Within LDA, hexagonal perovskite barium nickelate (+3% equibiaxial strain in (0001)) is found to have a calculated Eg of 1.19 eV.
Within HISS, ZnPdPtSc [I-4m2] is found to have a calculated Eg of 0.00 eV.
Within HSE06, Nb2IrPt5 [I4/mmm] (-3% uniaxial strain along [100]) is found to have a calculated Eg of 0.00 eV.
HfCuPd3Zn [R3m] (on the lattice of HfMn3CuZn) was studied in HSE03+SOC, where its calculated Eg equals 0.00 eV.
BaSbO3 [R-3] was studied in r²SCAN, where its calculated Eg equals 1.06 eV. As measured, BaSbO3 (breathing-distorted cubic perovskite, Fm-3m) has a smallest direct gap of 2.54 eV (powder, 300 K, diffuse reflectance spectroscopy).
alpha-zinc pyrovanadate (shear strain of +2.25% between the [010] and [100] directions) was studied in HSE06, where its calculated Eg equals 4.03 eV.
CdRb3H5 [I4/mcm] (+1.6% equibiaxial strain in (001)) was studied in revM06, where its calculated Eg equals 5.66 eV.
In2ZnMgSr [I-4m2] was studied in HISS, where its calculated Eg equals 0.00 eV.